Compound  Symmetry  Case  Method  Remark  Result  observed
monoclinic Au4Y  C2/m, No. 12  (001) surface plane, slab thickness = 9.4 Å  hybrid DFT (HSE06)  doubtful: it includes the strain energy of another functional's geometry  surface energy per unit area 1.11 J m⁻²  -
trigonal Na2S3SeTa2  P3m1, No. 156  -  PET-OMAD-S (machine-learned potential)  -  arithmetic mean of the Voigt and Reuss shear moduli 47.55 GPa; Young's modulus (Voigt–Reuss–Hill average) 118.2 GPa; C11 160.6 GPa; C12 56.85 GPa; C13 34.30 GPa; C33 128.2 GPa  -
LiCuAl2Se4  I-42m  -  PET-MAD-S 1.6 (machine-learned potential)  -  formation enthalpy -0.99 eV atom⁻¹  -
rhombohedral AlFeMnMoV  R3m, No. 160  (11-20) surface plane, slab thickness = 6.1 Å  DFT (PBEsol)  -  density of states within about 0.2 eV of the Fermi energy 1.019 states/eV per atom  -
tetragonal CuNiZr4  P4/mcc, No. 124  neutral Zr vacancy defect (Vac_{Zr}), calculated in a cell of 24 atoms  hybrid DFT (HSE06)  -  density of states within about 0.4 eV of the Fermi energy 0.818 states/eV per atom  -
trigonal Al5InN5P  P3m1, No. 156  neutral interstitial O atom (O_{i}), 48-atom host supercell, chemical potentials taken from the elemental phases  MS-PBEl  doubtful: it includes the strain energy of another functional's geometry  E_f -1.81 eV  -
orthorhombic CSi3Sn  Imm2, No. 44  (010) surface plane, slab thickness = 7.5 Å  DFT (r2SCAN)  -  mean nearest-neighbour distance 2.205 Å; film thickness measured between the outermost atomic centers 6.905 Å; smallest interatomic separation 1.950 Å  -
orthorhombic BaHgS4Sn  Ama2, No. 40  Pb on the Ba site (Pb_{Ba}), 1 of 4 replaced  r²SCAN+SOC  -  substitution energy 4.49 eV  -
tetragonal AuCa4Zn  P4/mmm, No. 123  -  DFT (PBEsol)  -  density of states within about 0.4 eV of the Fermi energy 0.797 states/eV per atom  -
trigonal PbTe2Zn  P3m1, No. 156  freestanding sheet, number of layers: 1  TASK  -  electron band mass 0.17 m₀  -
NiAl3  Pnma  Fe substituting for Al (3-fold site), 2.08% Fe  HSE03  -  density of states within about 0.4 eV of the Fermi energy 0.259 states/eV per atom; spin polarization P close to the Fermi level 0.56 %; total magnetization of the cell 2.862 μ_B; largest single-site spin moment (m_max) 2.979 μ_B  -
L21 Co2GeMn  -  Zn on the Mn site (Zn_{Mn}), 1 of 8 replaced  r²SCAN+rVV10  -  density of states within about 0.4 eV of the Fermi energy 0.454 states/eV per atom; spin polarization P close to the Fermi level 31.63 %; total magnetization of the cell 35.76 μ_B; largest single-site spin moment (m_max) 3.246 μ_B  -
rhombohedral S2Ta  R-3m, No. 166  Br on the S site (Br_{S}) (site 2 of 2), 1 of 16 replaced  SCAN+rVV10  doubtful: it includes the strain energy of another functional's geometry  substitution energy 0.13 eV  -
tysonite F3La  P-3c1, No. 165  O on the F site (O_{F}) (next to 6 F and 3 La), 1 of 54 replaced  BEEF-vdW  -  total magnetization of the cell 0.999 μ_B; largest single-site spin moment (m_max) 0.722 μ_B  -
cubic InPdPtZr  F-43m, No. 216  (110) surface plane, slab thickness = 4.6 Å  mBEEF  -  density of states within about 0.2 eV of the Fermi energy 0.776 states/eV per atom  -
tetragonal AuH3K  I4/mmm, No. 139  Sr on the K site (Sr_{K}), 1 of 8 replaced  PBEsol+D3(BJ)  -  calculated max. energy gap near E_F 1.207 eV; calculated electronic gap between occupied and empty levels 0.000 eV  -
orthorhombic Cd2SSe2Zn  Cmc21, No. 36  (110) surface plane, slab thickness = 18.6 Å  hybrid DFT (HSE06)  -  surface energy per unit area 0.72 J m⁻²  -
monoclinic AgO2Pt  P2/m, No. 10  -  r²SCAN-L  -  average volume per atom 13.9 A^3/atom  -
tetragonal Bi2O2Se  I4/mmm, No. 139  Be on the Bi site (Be_{Bi}), 1 of 10 replaced  DFT (r2SCAN)  -  unit-cell parameter a 3.829 Å; cell parameter along the c axis 12.46 Å; mean distance between the dopant and its 4 nearest neighbours 1.755 Å; relative change in volume per atom -1.848 %  -
cubic EuPt2  Fd-3m, No. 227  -  MACE-MPA-0 (machine-learned potential)  -  average volume per atom 19.8 A^3/atom  volume = 19.25 Å³/atom (diffraction)
orthorhombic GaIn3P3Sb  Amm2, No. 38  (010) surface plane, slab thickness = 8.4 Å  hybrid DFT (HSE06)  -  mean nearest-neighbour distance 2.504 Å; film thickness measured between the outermost atomic centers 8.547 Å; smallest interatomic separation 2.421 Å  -
trigonal F6HgRbSc  P312, No. 149  O on the F site (O_{F}), dopant: O, 2.78%  DFT (r2SCAN)  -  total magnetization of the cell 1 μ_B; largest single-site spin moment (m_max) 0.883 μ_B  -
PtSiY2  -  (001)-cut slab, thickness: approx. 7 Å, indexing: ordered cell, substitution: La for outermost Y  hybrid DFT (HSE06)  -  vacuum work function 1.96 eV  -
orthorhombic AlCNb3  Cmcm, No. 63  neutral Nb vacancy defect (Vac_{Nb}) (15-fold site), 30-atom host supercell, chemical potentials taken from the elemental phases  DFT (r2SCAN)  -  E_f 3.92 eV  -